DFT results

Compound	Symmetry	System	measured	Method	Remark	Result
Mo2S3Se	P-6m2	neutral S vacancy (site 3 of 3), 36-atom cell	Mo2S3Se (alloy, P63/mmc): optical gap 1.79 eV (1 layer, photoluminescence)	RS-DDH	-	calculated widest band gap in the vicinity of the Fermi level 0.516 eV; calculated energy separation between the highest filled and lowest empty states 0.516 eV
NpAs2	P4/nmm	-	ordered moment 1.45 μB (ZrSiS type, for Np)	SCAN+rVV10	-	density of states within about 0.2 eV of the Fermi energy 2.483 states/eV per atom; spin polarisation of the electronic states near the Fermi level 89.77 %; maximum spin magnetic moment on a single atom 3.265 μ_B
NbTi2SnS8	C2	sheet, 1 layer	-	HSE06+D3(BJ)	-	density of states within about 0.2 eV of the Fermi energy 0.261 states/eV per atom
orthorhombic TiTaW<sub>2</sub> (010) surface	Imm2, No. 44	thickness t = 4.5 Å	-	r2SCAN	-	density of states within about 0.2 eV of the Fermi energy 1.275 states/eV per atom
rhombohedral WPd<sub>4</sub> (10-11) surface	R-3m, No. 166	thickness t = 7.1 Å	-	PET-MAD-S 1.6 (machine-learned potential)	-	surface energy γ 1.99 J/m²
Re2SSeTe2	P-1	sheet, 1 layer	-	HSE06+D3(BJ)	doubtful	CBM effective mass 3.18 m0
orthorhombic RbSrCl3	#62	-	-	HISS	-	calculated direct gap E<sub>g</sub>,dir 7.360 eV
tetragonal LaPd<sub>4</sub>In<sub>2</sub> (101) surface	I4/mmm, No. 139	thickness t = 8.7 Å	-	r2SCAN	-	electron work function 4.40 eV